ordered Cs0.5K0.5InO in No. 8
functional: HSE06
calculated E_gap: 1.26 eV

HgPbSe2 in No. 8, pressure: 4 GPa
functional: r2SCAN
remark: doubtful: two programs disagree under PBEsol
calculated E_gap: 0.87 eV

gallium orthophosphate (GaPO4) in No. 82, ε_[110] = +0.5%, uniaxial
functional: vdW-DF3-opt2
calculated E_gap: 4.52 eV
measured: unstrained GaPO4 (P3121): band gap = 7.1 eV

Zr4Al5B3 in No. 187
functional: HSE12s
calculated E_gap: 0.00 eV

Hf3Ru2Ni in No. 123
functional: WC
calculated E_gap: 0.00 eV

FePtNi in I4mm, +2.4% biaxial strain in the (110) plane, other dimensions held
functional: PBEsol+DMFT
calculated E_gap: 0.00 eV

Mo6GaSi in No. 200
functional: HSE03
calculated E_gap: 0.00 eV

CuAgHgSnSe2Te2 in C2, +1.6% biaxial strain in the (010) plane, other dimensions held
functional: r2SCAN+D3(BJ)+SOC
calculated E_gap: 0.00 eV

SrAlSiP3 in No. 4
functional: r2SCAN
calculated E_gap: 1.95 eV

WRh in No. 51, (010) plane strained biaxially by -1.2%
functional: HSE06
calculated E_gap: 0.00 eV
measured: unstrained WRh (phase not stated): band gap = 0 eV (a metal, no gap)

Sr2AgGa in No. 123
functional: HSE06
calculated E_gap: 0.00 eV

hafnium trisulfide (HfS3) in No. 11, uniaxial strain ∥ [010]: +4.5%, transverse dimensions constant
functional: TASK
calculated E_gap: 2.17 eV
measured: unstrained HfS3 (P21/m): band gap = 1.95 eV

Hf2MnIr in I4/mmm
functional: PBEsol
calculated E_gap: 0.00 eV

ordered Cd0.25Hg0.75Se0.25Te0.75 in No. 160
functional: HSE06
calculated E_gap: 0.25 eV

HfTa3Ti6Ir2 in R3m
functional: PBEsol
calculated E_gap: 0.00 eV

Ti3Sn in Pm-3m, -1.6% biaxial strain in the (001) plane
functional: HSE06
calculated E_gap: 0.00 eV

ScAl3N4 in R3m, -0.75% biaxial strain in the (0001) plane
functional: vdW-DF
calculated E_gap: 3.11 eV

galena (lead sulphide) in No. 225
functional: HSE06
calculated E_gap: 0.99 eV
measured: band gap = 0.4 eV (bulk)

CaCo3B in Pm-3m
functional: PBEsol+DMFT
calculated E_gap: 0.00 eV

Al2BAs3 in P3m1
functional: B3PW91
calculated E_gap: 1.63 eV

Sc4AgAl3 in I4/mmm
functional: LDA
calculated E_gap: 0.00 eV

YGaF6 in No. 225
functional: HSE06
calculated E_gap: 9.02 eV

ordered PbS0.25Se0.5Te0.25 in No. 160
functional: vdW-DF-cx
calculated E_gap: 0.38 eV

Ga2CS in No. 122
functional: DD-r2SCANH
calculated E_gap: 2.79 eV

WRuAl2 in No. 123
functional: vdW-DF-cx
calculated E_gap: 0.00 eV

Nb3Mo3Ge2Si in P-62m
functional: HSE06
calculated E_gap: 0.00 eV

CsRbTeF4Br2 in I-4m2
functional: TASK
calculated E_gap: 3.12 eV

WTaGe2Si2 in Cm
functional: SCAN
calculated E_gap: 0.00 eV

CaTe in P63/mmc, at 1.5 GPa, started as wurtzite
functional: r2SCAN+rVV10
calculated E_gap: 2.18 eV
measured: CaTe (Fm-3m) at ambient pressure: optical gap = 4.1 eV

TaNb2Ti2N5 in No. 156, at the lattice parameters of TaNb2V2N5
functional: HISS
calculated E_gap: 0.00 eV

SiGeO4 in P2221, 2 + 2 superlattice
functional: GLLB-SC
calculated E_gap: 7.94 eV

Hf4Si2CN in No. 164
functional: r2SCAN+SOC
calculated E_gap: 0.00 eV